Simulation summary

Ir(CH3C(O)CC(CH3)O)(acac)2 adsorbed on Ir(111), acac: acetylacetonate / rev-vdW-DF2 / q_ads (Bader): -0.84 e / adsorption-induced work function change at a coverage of one adsorbate per 1.61 nm²: -2.02 eV / highest adsorbate normal-mode frequency (harmonic approximation): 3094 cm^-1
diamond cubic Si, defect pair of a substitutional Ga impurity and a substitutional N impurity (Ga_Si–N_Si), minimum-energy configuration at every charge state / HSE06 / lowest principal elastic dipole moment at charge 0 (positive sign: defect expands the lattice): -13.5 eV / middle principal value of the elastic dipole tensor Pij at q = 0 (positive = expands the crystal): -13.5 eV / highest principal component of the elastic dipole tensor, P_max (charge state 0, positive for expansion of the host): -6.3 eV
ScPdSi in Pnma, b is the shortest and c the longest lattice vector / r²SCAN / lattice constant a: 6.575 Å / b-axis length: 4.054 Å / cell length c: 7.433 Å; vs experimental value: a = 6.558, b = 4.07, c = 7.416 Å (orthorhombic TiNiSi type, 300 K, powder X-ray diffraction, on the paper's own axes)
aqueous-phase reaction of HF, aided by H3O⁺, with the silicon nitride model compound Si(NH2)3-NHSi(NH2)3 to break the Si–N bond, 1 M pre-complexed etchant, +3 explicit H2O, associative route / PBE0-D3(BJ)/SMD//B3LYP-D4 (remark: this method missed its lab check; probably overstates the barrier, as another protonated group would leave first; ωB97M-V's Si-N barriers are far below those from measured etch rates) / activation free energy at 25 °C (largest rise from the reactants or any earlier minimum): 55.9 kJ mol⁻¹ / lg(k/s⁻¹) per bond from Eyring theory at 25 °C and c(preassociated etchant) = 1 mol/L: 3.0
non-crystalline In–Ga–Zn oxide with [In]:[Ga]:[Zn] = 4:2:3, O atom (bonded to 2 In and 1 Ga; 3.19 Å from the defect) at an O vacancy holding two H (charge 0; as two H on metals; the missing O was bonded to 2 In and 2 Ga; nearest metals Ga at 1.7 Å, Ga at 2.2 Å, In at 2.4 Å, In at 2.4 Å and Zn at 3.6 Å) / HSE06 on r2SCAN geometries (remark: such values missed their lab check; a learned potential made the glass) / ¹⁷O quadrupole coupling C_Q (eQV_zz/h): 5.35 MHz
Ga dangling bond with two As and one O back-bond near the Al2O3/Ga-terminated GaAs(001) interface, 0.8 Å into the GaAs from interface 1, the upper cation-terminated (001) face of GaAs against Al2O3, total charge 0, reaction: Ga• + H2O → Ga-OH + H / r2SCAN+rVV10 (remark: one path at one site in one model; the released atom ends up bonded, not free; an end point may not be fully relaxed; the path dips below its start; the products have a lower arrangement; not checked against measurements) / reaction energy ΔEr (EFS − EIS): 0.29 eV
diamond (C), B–vacancy pair (B_C–V_C), minimum-energy configuration at every charge state / HSE06 / defect level E(0/-1) − Ev, hydrostatic strain with ΔV/V₀ = -1.5%: 1.822 eV / defect level E(0/-1) − Ev, hydrostatic strain with ΔV/V₀ = +1.5%: 1.852 eV / (0/-1) transition level above the valence band maximum under +2% biaxial (001) in-plane strain, for the lowest-energy orientation: 1.689 eV / ε(0/-1) − E_VBM for the lowest-energy orientation under [110] uniaxial stress at -1% strain: 1.760 eV / ε(0/-1) − E_VBM for the lowest-energy orientation under [110] uniaxial stress at +1% strain: 1.809 eV
interstitial O in amorphous In-Ga-Zn oxide (In:Ga:Zn = 10:1:1), at a site where it rests at charge 0 as a peroxide ion, with O bonded to In at 2.12 Å, Ga at 2.15 Å, and O bonded to In at 2.17 Å, In at 2.18 Å / HISS (remark: a learned potential made the glass; not checked against measurements, and a related check on crystals missed; a single hole may be bound too weakly; one site in one model; a lower form of another sort isn't counted) / (0/−1) CTL below the CBM: 0.80 eV / (−1/−2) CTL below the CBM: 1.34 eV / (0/−1) CTL above the VBM: 2.11 eV / (−1/−2) CTL above the VBM: 1.57 eV
non-crystalline In–Ga–Zn oxide with [In]:[Ga]:[Zn] = 3:1:2, Zn atom (neighbours O at 1.85, 1.94, 1.99 and 2.28 Å; nearest metal Zn at 2.78 Å; 2.86 Å from the defect) at an O vacancy (charge +2; the missing O was bonded to 1 In, 1 Ga and 2 Zn; nearest metals Zn at 2.6 Å, Zn at 2.9 Å, Ga at 3.1 Å, In at 3.1 Å and In at 3.4 Å) / r2SCAN ΔSCF (remark: not checked against measurements; a learned potential made the glass; includes a lasting rearrangement of the glass; without the cell's charged background, about 0.2 eV higher per unit of positive charge) / Zn 2p core-level binding energy shift relative to the Zn average in the defect-free film: 0.48 eV
unsaturated bond on a Si atom bonded to three O atoms, close to the interface of SiO2 on Si(111), z = 4.8 Å into amorphous SiO2, with z = 0 at interface 2 / HSE06 (remark: one site in one model) / total spin magnetization in charge state -1: 0.00 Bohr magnetons / closest-neighbor bond length of the Si atom, to O, charge state -1: 1.7 Å / partial charge of the silicon atom from intrinsic atomic orbitals, charge state -1: 0.86 e
4-atom Sb cluster supported on α-cristobalite SiO2(101) with a single-silanol density of 4.9 nm⁻², most stable structure located, not reacted with the substrate / rev-vdW-DF2 (remark: the same calculation in r2SCAN+rVV10 missed its lab check) / binding energy per atom relative to isolated adatoms (positive = bound): 2.34 eV / energy to remove one atom from the cluster as an isolated adatom: 3.81 eV / Eb/n relative to isolated gas-phase atoms (positive = bound): 2.53 eV / dissociation energy into adsorbed 2-atom and 2-atom clusters: 2.78 eV
interstitial B at the Σ7 (321)[-111] symmetric tilt grain boundary in bcc W, one B atom per 0.38 nm² of GB area, tension normal to the GB at 0 K, lateral lattice parameters fixed, 60-site bicrystal, minimum width 5.5 Å, GB spacing 13 Å / RPBE (remark: not checked against measurements) / ideal tensile strength change Δσ_max/σ_max(clean GB): 17.0 %
SiO2/4H-SiC stack with (0001) and (000-1) interfaces (model 3), O atom (bonded to 2 Si at 1.60 to 1.67 Å with an angle of 148°; 3.4 Å from the defect's centre; 1.6 Å into the amorphous SiO2 from the interface at the C face (000-1) of 4H-SiC) at interstitial C (charge -1; spin moment 1 μB; 0.4 Å into the amorphous SiO2 from the interface at the C face (000-1) of 4H-SiC) in a stack / HSE06 ΔSCF (remark: atoms' shifts narrowly missed their lab check; one small model of the interface; the mean of any spin-split line; a lower structure may be missing) / EB − ⟨EB⟩ for O 1s (average taken inside the amorphous SiO2 without the defect): -1.91 eV
amorphous InGaO_x (In/Ga = 2/1), H atom (of a hydroxyl; nearest O at 0.967 and 2.19 Å; its O has Ga at 1.92 Å (which has 5 O), In at 2.11 Å (6 O)) at interstitial H (charge -1; as a hydroxyl; nearest metals Ga at 2.4 Å, In at 2.6 Å, In at 2.6 Å, Ga at 2.8 Å and In at 2.9 Å) / LAK on r2SCAN geometries (remark: such values missed their lab check, which had only other elements; a learned potential made the glass; metals trap two of the electrons, and in HSE06 such forms are almost never as stable as charge +1) / ²H C_Q: 0.287 MHz / electric-field-gradient (EFG) asymmetry η: 0.05
OH⁻ attack on Si(SiH3)2F-H (a cluster representing silicon) with Si–H cleavage in water, with 3 extra explicit water molecules and 1 M etchant, via an associative route / ωB97M-V/SMD//B3LYP-D4 (remark: this method missed its lab check; the change with temperature is unreliable) / activation free energy at 80 °C (largest rise from the reactants or any earlier minimum): 53.7 kJ mol⁻¹ / log10 of the Eyring rate constant per bond (s⁻¹) at 80 °C and 1 M etchant: 4.9
gaseous TiOF, name: fluorooxotitanium / binary-encounter-Bethe (BEB) theory on Hartree-Fock orbitals with an ωB97M-V threshold (remark: not checked against measurements; its ionization threshold is unsure; Hartree-Fock's electronic state may differ from DFT's) / total electron-impact ionization cross section at 10 eV: 0.0722 Å² / total electron-impact ionization cross section at 12 eV: 0.195 Å² / total electron-impact ionization cross section at 15 eV: 0.780 Å² / total electron-impact ionization cross section at 20 eV: 1.96 Å² / total electron-impact ionization cross section at 30 eV: 3.70 Å² / total electron-impact ionization cross section at 50 eV: 5.31 Å²
monoclinic HfO2, substitutional Ca on the Hf site (Ca_Hf), direction-averaged, q = -2, n_def = 1e20 cm⁻³, carrier-phonon scattering not included / r2SCAN + T-matrix and Boltzmann transport (remark: this method missed its lab check on dopants that give free carriers; the host's anharmonic force constants fit less well than usual) / lattice thermal conductivity κL at 300 K in the mass-only approximation for defect scattering: 12.3 W/mK
organosilicate glass (SiCOH) with CH3/Si = 1/3 (Si30C10O55H30 model), reaction Si-CH3 + H2O → Si-OH + CH4 of one molecule with one Si-CH3 bond, at the TS, single site selected for low ETS, initial d(Si–C) = 1.83 Å, attacked Si bonded to 3 O + 1 C, leaving C to 3 H + 1 Si at θ = 110°, 111°, 112° from this bond / r2SCAN+rVV10 (remark: the glass is a bond-switching model) / imaginary frequency (rest of the glass fixed): 1220 cm^-1 / distance between the attacked Si and the leaving C: 2.16 Å / separation between the Si under attack and the incoming molecule's O: 1.80 Å / interatomic distance between the reacting molecule's O and the migrating H: 1.19 Å / leaving C–transferred H separation: 1.41 Å
AlAs in F-43m, C on Al's site at the intrinsic stacking fault on (111), charge +1 / r²SCAN (remark: not checked against measurements) / dopant segregation energy at the site closest to the fault plane, taken from the side of the polar fault with the lower dopant energy, negative values meaning segregation is favored: 0.038 eV / dopant segregation energy at the most favorable site near the fault, taken from the side of the polar fault with the lower dopant energy, negative values meaning segregation is favored: -0.018 eV
CHF3 adsorbed on bare amorphous InGaZnO4, coverage 0.86 per nm², intact / ωB97M-V//r2SCAN+rVV10 (remark: not checked against measurements; one small patch, and a learned potential made the glass) / electronic adsorption energy ΔE_ads, exothermic negative: -0.74 eV
c-BN, substitutional H on the N site (H_N), atoms exchanged with reservoirs of the pure elements / HSE06 (remark: not checked against measurements) / formation energy with the Fermi level at midgap: 7.39 eV / favoured charge state with the Fermi energy at the middle of the band gap: 2 e / energy of formation for net charge +2 with the electron chemical potential at the VBM: 1.60 eV / energy of formation for net charge +1 with the electron chemical potential at the VBM: 4.73 eV / energy of formation for net charge 0 with the electron chemical potential at the VBM: 8.14 eV / energy of formation for net charge -2 with the electron chemical potential at the VBM: 16.06 eV
bare Ru(0001) slab, reaction HfCp(NMe2)3 → C11H22HfN3* + H* (by C-H scission; HfCp(NMe2)3 = (cyclopentadienyl)tris(dimethylamido)hafnium) at a full inhibitor layer of HCOOH (bound by HCOOH → CHO2* + ½ H2; 7.6 per nm²), less one molecule per cell,, 1.57 nm² supercell / r2SCAN+rVV10 (remark: not checked against measurements; an unconfirmed saddle; the inhibitors move aside, over an unknown barrier) / apparent activation energy relative to the separated reactants: -0.08 eV / activation barrier from the adsorbed state: 1.01 eV / transition-state destabilization by the inhibitor (positive if raised), inhibited minus uninhibited surface at their respective best sites: 2.97 eV
single titanium atom adsorbed on a suspended SnO monolayer / r2SCAN+rVV10 (remark: the same atoms are lower as another defect; one charge is never the lowest in HSE06 (negative U); such values missed their lab check) / (0/−1) CTL above the VBM: 3.97 eV / (0/−1) CTL below the CBM: -0.56 eV / absolute (0/-1) transition level (vacuum level = 0): -1.88 eV
amorphous In-Ga-Zn oxide (In:Ga:Zn = 4:1:1), O atom (bonded to 1 In and 2 Ga at 1.81 to 2.35 Å), defect-free, quenched sample 2 / LAK on r2SCAN geometries (remark: such values missed their lab check; a learned potential made the glass) / ¹⁷O quadrupole coupling C_Q (eQV_zz/h): 4.32 MHz
amorphous In-Ga oxide (In:Ga = 1:1), In atom (with a share of the trapped electrons; neighbours O at 2.11, 2.15 and 2.20 Å; nearest metal Ga at 2.62 Å; 1.71 Å from the defect) at an O vacancy (charge 0; the missing O was bonded to 2 In and 1 Ga; nearest metals Ga at 1.5 Å, In at 1.7 Å, In at 2.7 Å, Ga at 3.1 Å and Ga at 3.2 Å) / r²SCAN (remark: a learned potential made the glass) / s-electron gain inside the atomic sphere vs. the same atom with no defect: 0.14
CH3Br on the Si-terminated C49-TiSi2(021) surface (a < c < b) / rev-vdW-DF2 / adsorption-induced change in zero-point energy: 0.01 eV / q_ads (Bader): -0.09 e / adsorption-induced work function change at a coverage of one adsorbate per 1.36 nm²: -0.48 eV / highest adsorbate normal-mode frequency (harmonic approximation): 3104 cm^-1
reaction Rh(cyclo[CH2CH2CHCHCH2CHCHCH])(EtCp)* → Rh(EtCp)* + cyclo[CH2CH2CHCHCH2CHCHCH]* on Rh(111) / rev-vdW-DF2 (remark: this method missed its lab check; DFT didn't follow the whole path) / forward activation barrier from the adsorbed reactant: 1.01 eV
a 4-layer stack of WSe2 in AbA CaC AcA CbC stacking, sites lettered from the bottom, anions in capitals / optB86b-vdW (remark: not checked against measurements) / fixed lattice constant (a = a_monolayer): 3.297 Å / interlayer binding energy per unit area per interface: 24.99 meV Å⁻² / electrostatic potential of the top vacuum region relative to the bottom one: 0.0 mV / out-of-plane polarization P_2D (positive upward): 0.000 pC/m
bond-breaking step that turns adsorbed CH3CCHCCH2 into adsorbed CH3CCHCCH plus hydrogen adatom on Co/Si-terminated CoSi(100) / r2SCAN+rVV10//rev-vdW-DF2 (remark: not checked against measurements; the slab's lower magnetic state isn't used) / reaction energy for separately adsorbed reactants and products: -0.09 eV
a vacancy of O at the 180° domain wall on (100) in tetragonal PbTiO3, with a and b clamped to SrTiO3, charge +2, defect at (0.5, 0, 0.5) of the non-polar parent's cell, one defect per 65 Å² of wall, wall moving held flat / HSE06 on r2SCAN+rVV10 geometries (remark: not checked against measurements; may not be converged with the cell's length) / Eb of the pristine domain wall (same wall area): 0.402 eV
RuAl(110) (clean surface), Si atom (in H4NSi3; bonded to 2 H and N, and to Ru of the surface) of reacted trisilylamine (split into H4NSi3 (on Al and Ru) and 5 × H (on Ru)), areal coverage of 1.00 per square nanometer / r2SCAN on r2SCAN+rVV10 geometries (remark: other products may be lower) / Si Bader charge (ground state): 2.19 e / Q_Bader of Si (final state, incl. core-hole charge): 1.42 e / screening electrons gained by the adsorbate with the core hole (Bader count, which overstates charge transfer): 1.16
MoOCl4 adsorbed on Si-terminated tetragonal MoSi2(112) / detailed balance with unit sticking on optB88-vdW//rev-vdW-DF2 (remark: the same calculation in rev-vdW-DF2 missed its lab check on binding energies; the surface itself rearranges) / log10(k_des/s⁻¹) at 200 °C: -13.7 / log10(k_des/s⁻¹) at 300 °C: -8.3 / log10(k_des/s⁻¹) at 400 °C: -4.6